Computed values

| Compound | Space group | System | Theory | Remark | Result | lab value |
|---|---|---|---|---|---|---|
| Sr5B3O9F | Cm, no. 8 | same cell size and shape as Ca5B3O9F | DFT (PBEsol) | - | directionally averaged hole effective mass (harmonic mean) 2.837 m0 | - |
| Au5InF8 | C2/m, no. 12 | - | HSE06 hybrid DFT | doubtful: two programs disagree under PBEsol | average nearest-neighbor distance 2.047 Å | - |
| Zn3SiGe2C3S3 | P31c | - | PET-OMat-S (machine-learned potential) | - | mean atomic volume 15.1 Å³/atom | - |
| TaNiCo4 | F-43m, no. 216 | same cell size and shape as TaIrCo4 | DFT (PBEsol) | - | average nearest-neighbor distance 2.457 Å; average Ni-site bond length (16 nearest neighbors) 2.765 Å | - |
| Ir6Ge2Si | P-62m, no. 189 | - | HSE06 hybrid DFT | - | theoretical band-gap energy 0.00 eV | - |
| AsS | C2/c | - | HSE06+D3(BJ) | - | theoretical band-gap energy 2.11 eV | AsS (P21/c): band gap = 2.4 eV (single crystal, photoconductivity threshold) |
| InAl2B2Sb4As | Imm2, no. 44 | - | M06-SX | - | theoretical band-gap energy 0.96 eV | - |
| Hf2Zr2S7Se | P3m1, no. 156 | uniaxial strain ∥ [0001]: +2%, transverse dimensions constant | mTASK | - | directionally averaged hole effective mass (harmonic mean) 0.369 m0 | - |
| TiRuAl5 | P4/mmm, no. 123 | -3% (001) biaxial strain | rMS-RPBEl | - | theoretical band-gap energy 0.00 eV | - |
| C18H10Cl2N2O4 | P21/c, no. 14 | P = 4.5 GPa | r2SCAN+D3(BJ) | - | cell length a 11.86 Å; b-axis length 3.360 Å; lattice parameter c 17.07 Å; ρ_calc 2.099 g cm⁻³; average nearest-neighbor distance 1.200 Å; shortest C–neighbor distance in the first coordination shell 1.074 Å | - |
| Ni5In2 | Cccm, no. 66 | +1.5% (001) biaxial strain | r2SCAN meta-GGA | - | mean atomic volume 13.5 Å³/atom | - |
| Y2Ag2In3 | C2/m, no. 12 | - | DFT (PBEsol) | - | formation energy from the elements -0.40 eV atom⁻¹ | - |
| Ta3Ru3AgAl | Pmm2, no. 25 | same cell size and shape as Mo3Ru3AgAl | PET-MAD-S 1.6 (machine-learned potential) | - | Hill shear modulus 71.47 GPa; polycrystalline Young's modulus (Hill) 194.4 GPa; Poisson's ratio (Voigt–Reuss–Hill average) 0.360; longitudinal sound velocity vl (polycrystalline) 4.904 km s⁻¹; speed of sound (shear waves, polycrystal) 2.291 km s⁻¹; θD from elastic constants 311.7 K | - |
| α-copper indium selenide | - | under +1.8% shear between [001] and [100] | DFT (PBEsol) | - | strain energy per atom 0.760 meV atom⁻¹; shear stress component 0.567 GPa | - |
| BiAlF6 | R-3, no. 148 | - | HSE06 hybrid DFT | doubtful: it includes the strain energy of another functional's geometry | formation energy from the elements -3.07 eV atom⁻¹ | - |
| Na2H4ScO4Cl | P4/nmm, no. 129 | - | evGW0@r2SCAN | - | theoretical lowest direct band-gap energy E_dir 7.596 eV | - |
| Tm3PbB | Pm-3m, no. 221 | - | PET-OMat-S (machine-learned potential) | - | longitudinal sound velocity vl (polycrystalline) 3.786 km s⁻¹; speed of sound (shear waves, polycrystal) 2.393 km s⁻¹; θD from elastic constants 270.3 K | - |
| Hf2TaNbCr8 | P-4m2 | - | DFT (PBEsol) | - | elastic stiffness c33 336.5 GPa; elastic stiffness c44 91.20 GPa; Poisson's ratio (Voigt–Reuss–Hill average) 0.334; longitudinal sound velocity vl (polycrystalline) 5.743 km s⁻¹; speed of sound (shear waves, polycrystal) 2.866 km s⁻¹; θD from elastic constants 398.4 K | - |
| ZrMnGe | P-62m, no. 189 | - | DFT (PBEsol) | - | ρ_calc 7.563 g cm⁻³; average nearest-neighbor distance 2.588 Å; cell length a 6.635 Å; lattice parameter c 3.780 Å; average Zr-site bond length (11 nearest neighbors) 2.898 Å | - |
| Fe6CSi2 | P-62m, no. 189 | ferromagnetic | PBEsol+SOC | - | net magnetic moment μ 1.28 μB/atom | - |
| NbPd3Ge2 | P63/mmc | - | DFT-LDA | - | density of states N(E) averaged over approximately EF ± 0.4 eV 0.710 states/eV per atom | - |
| MoRu4Al3 | P4/mmm, no. 123 | - | HSE06 hybrid DFT | - | lowest optical phonon frequency at Γ (imaginary shown as negative) 165.3 1/cm | - |
| Pb4HfZr3S12 | Pm, no. 6 | - | HSE06 hybrid DFT | - | average Pb-site bond length (4 nearest neighbors) 2.861 Å | - |
| Sc4PtZnAlGa | R3m, no. 160 | - | r2SCAN meta-GGA | - | formation energy from the elements -0.74 eV atom⁻¹ | - |